Task: estimate the HSE06 hybrid DFT result for strontium platinum iridium oxide (Sr2PtIrO6) [C2/m].
Answer: calculated smallest direct band-gap energy Eg,dir 1.20 eV

Q: What does GW (G0W0@r2SCAN) give for wurtz-kesterite Ag2S4SiZn?
A: The calculated smallest direct band-gap energy Eg,dir is 3.20 eV, the Z_VBM is 0.77, the Z(CBM) is 0.81, the bandgap calculated with spin–orbit coupling (SOC) is 3.09 eV and the calculated minimum direct band gap with spin-orbit coupling is 3.19 eV.
As measured, it has a band gap of 3.28 eV (monoclinic, direct).

Task: estimate the HSE06 hybrid DFT result for C28H22Cl2N4O8Re2 [P-1].
Answer: calculated smallest direct band-gap energy Eg,dir 3.07 eV, bandgap calculated with spin–orbit coupling (SOC) 2.95 eV and calculated minimum direct band gap with spin-orbit coupling 2.98 eV

Q: What does r2SCAN+U give for Li4FeTaO6 [C2]?
A: The calculated smallest direct band-gap energy Eg,dir is 2.87 eV and the bandgap calculated with spin–orbit coupling (SOC) is 2.80 eV.

Task: estimate the HSE06 hybrid DFT result for AsBrCd2 [I-42d].
Answer: calculated smallest direct band-gap energy Eg,dir 1.45 eV and bandgap calculated with spin–orbit coupling (SOC) 1.37 eV

Q: What does HSE06 hybrid DFT give for rubidium sulfide (Rb2S3) [Cmc21]?
A: The calculated smallest direct band-gap energy Eg,dir is 2.45 eV and the bandgap calculated with spin–orbit coupling (SOC) is 2.39 eV.

Q: What does HSE06 hybrid DFT give for brannerite-type O6Ti2U?
A: The calculated smallest direct band-gap energy Eg,dir is 2.50 eV.

Q: What does HSE06 hybrid DFT give for antiperovskite NSbSr3 [Pm-3m]?
A: The calculated smallest direct band-gap energy Eg,dir is 0.95 eV, the bandgap calculated with spin–orbit coupling (SOC) is 0.86 eV and the calculated minimum direct band gap with spin-orbit coupling is 0.86 eV.
As measured, it has a band gap of 1.15 eV (powder, diffuse reflectance).

Task: estimate the r2SCAN+U+rVV10 result for CsBiMn2I8 [R-3].
Answer: calculated smallest direct band-gap energy Eg,dir 2.41 eV and bandgap calculated with spin–orbit coupling (SOC) 1.39 eV

Q: What does HSE06 hybrid DFT give for thallium copper protactinium selenide (TlCuPaSe3) [Cmcm]?
A: The calculated smallest direct band-gap energy Eg,dir is 2.20 eV.

Task: estimate the HSE06 hybrid DFT result for Ge3SeTe2 [C2/m].
Answer: calculated smallest direct band-gap energy Eg,dir 0.47 eV, bandgap calculated with spin–orbit coupling (SOC) 0.32 eV and calculated minimum direct band gap with spin-orbit coupling 0.32 eV

Task: estimate the HSE06 hybrid DFT result for silver scandium sulfide (AgScS2) [P3m1].
Answer: calculated smallest direct band-gap energy Eg,dir 3.08 eV and bandgap calculated with spin–orbit coupling (SOC) 2.54 eV